Mn3ReO6 in P21/c
functional: r2SCAN meta-GGA
remark: not the ground state; doubtful
highest spin magnetic moment among all atomic sites: 4.249 μ_B
experiment: ordered moment 4.5 μB (for Mn, 10 K, powder neutron diffraction)

AgCN4H4 in P-1, no. 2, neutral hydrogen vacancy (VH) (site 3 of 4), 40-atom host supercell
functional: r2SCAN+D4
remark: doubtful: differences from other cells or methods may come from unequal k-meshes, smearings or other settings
highest spin magnetic moment among all atomic sites: 0.203 μ_B